Simulation summary

Within hybrid DFT (HSE06), tetragonal CsSrCl3 is found to have a calculated least direct gap of 6.67 eV and a calculated band gap with spin-orbit coupling of 6.60 eV.

Within hybrid DFT (HSE06), MnPSe3 (R-3) is found to have a calculated least direct gap of 2.44 eV. In experiments on it, the band gap is 2.27 eV (rhombohedral van der Waals layered, optical absorption).

Within DFT (r2SCAN), AcAg(SeO4)2 (P-1) is found to have a calculated least direct gap of 2.78 eV and a calculated band gap with spin-orbit coupling of 2.65 eV.

CaZnTi2O6 (C2/c) was studied in hybrid DFT (HSE06), where its calculated least direct gap equals 5.18 eV and its calculated band gap with spin-orbit coupling equals 5.15 eV.